Calculated properties

| formula | symmetry | functional | result | experiment |
|---|---|---|---|---|
| Zn3Ni | Fm-3m, #225 | DFT-r2SCAN | net magnetic moment μ 0.00 μB/atom | - |
| TiNa2O2S | C2/c, #15 | DFT-HSE06 | calculated Eg (direct) 3.92 eV; density 2.54 g/cc; energy above the lowest-energy combination of other phases 15 meV per atom | - |
| HgK4P2 | R-3m, #166 | G₀W₀@r2SCAN (with r2SCAN's spin-orbit coupling added) | calculated smallest direct gap from G0W0 with spin-orbit coupling 2.17 eV; lowest direct bandgap relative to the fundamental bandgap (one-shot GW with spin-orbit interaction) 0.04 eV | - |
| AuNi4Sc | F-43m, #216 | DFT-r2SCAN | enthalpy of formation -0.38 eV per atom | - |
| Zn3Li | Imm2, #44 | DFT-r2SCAN | net magnetic moment μ 0.00 μB/atom | - |
| MgCu3S8 | P21, #4 | DFT-r2SCAN | enthalpy of formation -0.38 eV per atom | - |
| thallium bismuth sulfide | R-3m, #166 | DFT-r2SCAN | electron density-of-states effective mass 0.22 m_0; smallest principal value of the conduction-band effective mass tensor 0.19 m_0; maximum directional electron effective mass 0.31 m_0; energy separation to the next conduction band at the CBM 1.51 eV; valence-band DOS effective mass 0.27 m_0; lowest hole effective mass in any crystal direction 0.25 m_0 | - |
| rocksalt silver bromide | - | DFT-HSE06 | calculated Eg (direct) 3.83 eV | AgBr (phase not stated): smallest direct gap 4.44 eV (4.2 K, exciton peak plus binding energy, optical absorption) |
| zirconium monochloride | P-3m1, #164 | optB86b-vdW | volume per atom 21.9 Å³ per atom | ZrCl (R-3m): volume 22.37 Å³/atom (diffraction) |
| half-Heusler PtHfGe | F-43m, #216 | DFT-r2SCAN | net magnetic moment μ 0.00 μB/atom | - |
| W2ScLuN6 | Pc, #7 | r2SCAN, of the electrons alone, at long wavelengths | Δn 0.181; index of refraction 3.491 | - |
| TaSeS | R3m, #160 | rev-vdW-DF2 | net magnetic moment μ 0.00 μB/atom | - |